With r²SCAN+rVV10, we obtain for NiHf2Te2 (space group R3m) a cell volume per atom of 24.7 Å³ per atom.

Measurements on GeO2 (P3121) find a volume of 13.54 Å³/atom (298 K, diffraction). Calculations on α-quartz GeO2 (space group P3121) (no spin) with HSE06+D3 yield a cell volume per atom of 13.4 Å³ per atom.

Calculations on LiPdZn (space group Cmmm) with r²SCAN yield a cell volume per atom of 13.9 Å³ per atom.

With HSE06, we obtain for Cs2HfO3 (space group Cmcm) a cell volume per atom of 22.8 Å³ per atom.

In experiments on BiI3 (R-3), the volume is 42.23 Å³/atom (diffraction). With optB86b-vdW, we obtain for rhombohedral bismuth triiodide a cell volume per atom of 42.7 Å³ per atom.

Measurements on NaPF6 (Fm-3m) find a volume of 13.79 Å³/atom (diffraction). With r²SCAN, we obtain for sodium hexafluorophosphate (space group Fm-3m) a cell volume per atom of 14.6 Å³ per atom.

Measurements on KHgF3 (Cmmm) find a volume of 17.15 Å³/atom (diffraction). Calculations on KHgF3 (space group R3m) with r²SCAN yield a cell volume per atom of 19.3 Å³ per atom.

Measurements on MgCuSn (F-43m) find a volume of 20.09 Å³/atom (diffraction). Calculations on MgCuSn (space group F-43m) with r²SCAN yield a cell volume per atom of 19.6 Å³ per atom.

With r²SCAN, we obtain for Ra3ScRhO6 (space group C2/m) a cell volume per atom of 17.3 Å³ per atom.

Calculations on LiCaN (space group Pnma) with r²SCAN yield a cell volume per atom of 14.1 Å³ per atom.

With PBEsol, we obtain for ZrIr3B4 (space group P63/m) a cell volume per atom of 10.8 Å³ per atom.

With r²SCAN, we obtain for ZrIrSi (space group Pnma) a cell volume per atom of 16.0 Å³ per atom.

Calculations on KCoS2 (space group P6_3/mmc) with r²SCAN+rVV10 yield a cell volume per atom of 18.0 Å³ per atom.

Calculations on La2Ru (space group I4/mcm) with PBE yield a cell volume per atom of 27.9 Å³ per atom.

Calculations on Hg2CrO5 (space group C2/m) with r²SCAN+U yield a cell volume per atom of 16.7 Å³ per atom.

With r²SCAN, we obtain for PdAu5Cd (space group Cm) a cell volume per atom of 17.4 Å³ per atom.

Calculations on Ru4SiP (space group P4mm) with r²SCAN yield a cell volume per atom of 13.7 Å³ per atom.

With r²SCAN, we obtain for lithium barium phosphate (space group P6_3) a cell volume per atom of 14.1 Å³ per atom.

When KBi2CuS4 (Cmc21) is measured, the volume is 24.71 Å³/atom (diffraction). With r²SCAN, we obtain for KBi2CuS4 (space group Cmc2_1) a cell volume per atom of 24.9 Å³ per atom.

In the lab, Pt2Si (I4/mmm) shows a volume of 15.49 Å³/atom (diffraction). Calculations on diplatinum silicide (space group Fm-3m) with PBE yield a cell volume per atom of 15.8 Å³ per atom.

With r²SCAN, we obtain for Cs5GdO4 (space group P21/m) a cell volume per atom of 28.9 Å³ per atom.

With PBE, we obtain for ThAu2Sn (space group Fm-3m) a cell volume per atom of 23.4 Å³ per atom.

With r²SCAN, we obtain for MgPdCl4 (space group P-1) a cell volume per atom of 22.2 Å³ per atom.

Calculations on ZrTi2B6 (space group P6/mmm) with r²SCAN yield a cell volume per atom of 9.2 Å³ per atom.

Calculations on LaRhH (space group Cmcm) with r²SCAN+rVV10 yield a cell volume per atom of 16.4 Å³ per atom.

Calculations on EuIr2As2 (space group P4/nmm) with r²SCAN yield a cell volume per atom of 18.3 Å³ per atom.

With r²SCAN, we obtain for BaRu3Si2 (space group P6/mmm) a cell volume per atom of 17.4 Å³ per atom.

Calculations on Sr2FeSnO6 (space group P4/mmm) with r²SCAN+U yield a cell volume per atom of 12.5 Å³ per atom.

Calculations on RbLaRu4As4 (space group P4/mmm) with PBE yield a cell volume per atom of 21.5 Å³ per atom.

As measured, LiYF4 (I41/a) has a volume of 11.93 Å³/atom (diffraction). With r²SCAN, we obtain for LiYF4 (space group I41/a) a cell volume per atom of 11.9 Å³ per atom.

With r²SCAN, we obtain for Mo2MnB4 (space group Immm) (spin polarisation off) a cell volume per atom of 9.1 Å³ per atom.

With B3LYP, we obtain for potassium dihydrogen vanadate (space group Fdd2) a cell volume per atom of 14.3 Å³ per atom.